Simulation summary

CsYZnSe3 [Cmcm], structure relaxed with r2SCAN+rVV10 by G₀W₀@r2SCAN → calculated band gap 3.8 eV [lab value: band gap = 2.41 eV ((010) face, optical)]